| Formula | Space group | Method | Shear modulus G [GPa] | Young's modulus [GPa] | Poisson's ratio | Calculated density [g/cc] | Incompressibility K [GPa] | A^U | experiment |
|---|---|---|---|---|---|---|---|---|---|
| NH4Y(SO4)2·H2O | P21/c | DFT-r2SCAN | 19.1 | 49.9 | 0.31 | 2.76 | 39.5 | 1.3 | - |
| yttrium platinum germanide Y₃Pt₂Ge₃ | Cmcm | DFT-r2SCAN | 62.6 | 158 | 0.26 | 8.90 | 109 | 0.03 | - |
| Y9Al3O2 | P-3m1 | DFT-r2SCAN | 42.7 | 107 | 0.25 | 4.67 | 72.5 | 0.18 | - |
| C₈H₇KO₂Se | P2₁/c | r2SCAN+rVV10 | 7.0 | 18.1 | 0.29 | 1.94 | 13.7 | 0.74 | - |
| intermetallic BaAg₂Ga₅ | Immm | DFT-r2SCAN | 23.4 | 61.9 | 0.33 | 6.91 | 58.1 | 0.84 | - |
| intermetallic Ti₂AuSn | I4/mmm | DFT-r2SCAN | 69.6 | 177 | 0.27 | 9.51 | 130 | 0.48 | - |
| intermetallic Ca₃Ni₈Pd | R3̄m | DFT-r2SCAN | 51.3 | 134 | 0.31 | 6.57 | 115 | 0.25 | - |
| Sc2GaGe | P21/m | DFT-r2SCAN | 64.1 | 156 | 0.22 | 4.96 | 91.2 | 0.41 | - |
| SnB₅O₇F₃ | Cmc2₁ | DFT-r2SCAN | 26.1 | 64.5 | 0.24 | 3.24 | 36.6 | 6.6 | - |
| intermetallic Nb₃Rh₂Pd | P4/mmm | DFT-r2SCAN | 79.4 | 213 | 0.34 | 10.4 | 224 | 2.4 | - |
| intermetallic SrAgAuZn₂ | Imm2 | DFT-r2SCAN | 16.0 | 44.3 | 0.39 | 8.12 | 63.0 | 0.35 | - |
| yttrium manganese hafnium oxide Y₂MnHfO₆ | P2₁/c | r2SCAN+U | 67.2 | 176 | 0.31 | 6.68 | 141 | 0.73 | - |
| yttrium iridium boride YIr₃B₂ | P6/mmm | DFT-r2SCAN | 134 | 343 | 0.28 | 14.2 | 263 | 0.46 | - |
| Nb2Co3Zn | P63/mmc | DFT-r2SCAN | 67.5 | 180 | 0.34 | 8.73 | 182 | 0.72 | - |
| Ti₈C₄O₃ | C2/m | DFT-r2SCAN | 143 | 354 | 0.24 | 5.03 | 223 | 0.04 | - |
| yttrium platinum germanide YPt₂Ge | Cmcm | DFT-r2SCAN | 60.8 | 162 | 0.33 | 12.7 | 155 | 0.91 | - |
| barium aluminum germanide BaAlGe | P6̄m2 | DFT-r2SCAN | 37.8 | 89.9 | 0.19 | 4.61 | 47.4 | 0.11 | - |
| intermetallic TaMn₂Ni₉ | P4/mmm | DFT-r2SCAN | 102 | 263 | 0.28 | 9.85 | 202 | 0.78 | - |
| intermetallic FePd₂Pt₂ | I4/mmm | DFT-r2SCAN | 72.8 | 196 | 0.34 | 15 | 210 | 0.76 | - |
| SnHg₂SiAs₄ | I4̄ | r2SCAN+rVV10 | 28.8 | 75.0 | 0.30 | 6.80 | 63.5 | 0.74 | - |
| barium hexafluorophosphate | P1 | r2SCAN+rVV10 | 9.0 | 23.6 | 0.31 | 3.58 | 20.0 | 0.79 | - |
| Ca2FeReO6 | P21/c | r2SCAN+U | 66.9 | 174 | 0.30 | 5.96 | 146 | 0.25 | bulk modulus 189 GPa (powder, 295 K, synchrotron XRD in a diamond anvil cell to about 30 GPa) |
| strontium nickel iridium oxide Sr₃NiIrO₆ | R3̄c | r2SCAN+U | 57.4 | 149 | 0.29 | 6.81 | 120 | 0.20 | - |
| CoB2O4 | C2/c | r2SCAN+U | 104 | 265 | 0.27 | 4.35 | 190 | 0.68 | - |
| C₅H₉N₂O₈Tm | C222₁ | r2SCAN+rVV10 | 15.9 | 43.0 | 0.35 | 2.65 | 46.0 | 1.1 | - |
| Zr2Si | P-62m | DFT-r2SCAN | 75.3 | 189 | 0.26 | 5.88 | 130 | 0.20 | Zr2Si (tetragonal, I4/mcm): density 5.99 g/cm³ (theoretical density) |
| Tm2Ru2O7 | Fd-3m | DFT-r2SCAN | 101 | 263 | 0.30 | 8.54 | 218 | 0.02 | - |
| iron iridium phosphide Fe₃IrP₂ | Pmc2₁ | DFT-r2SCAN | 95.7 | 251 | 0.31 | 10.1 | 221 | 0.23 | - |
| intermetallic Sc₈CuIn₃ | P6₃mc | DFT-r2SCAN | 42.2 | 106 | 0.25 | 4.78 | 71.7 | 0.09 | - |
| hexagonal close-packed xenon | - | r2SCAN+rVV10 | 2.8 | 6.9 | 0.23 | 3.81 | 4.2 | 0.22 | Xe (Fm-3m): bulk modulus 3.64 GPa; Xe (fcc, Fm-3m): density 3.77 g/cm³ |
| silver bismuth sulfide AgBi₅S₈ | F4̄3m | r2SCAN+rVV10 | 8.1 | 23.3 | 0.43 | 6.06 | 58.0 | 0.04 | - |
| calcium zirconium tungsten oxide CaZrWO₆ | P3̄1c | DFT-r2SCAN | 53.0 | 137 | 0.29 | 5.64 | 93.2 | 1.0 | - |